First-principles data

formula, space group, experiment, method, remark, highest optical phonon frequency at Γ [1/cm]
hexagonal WSi₂, "P6₄22, #181", "WSi2 (I4/mmm): highest zone-centre phonon = 450 cm⁻¹ (film, Raman scattering)", LDA, without LO-TO splitting, 421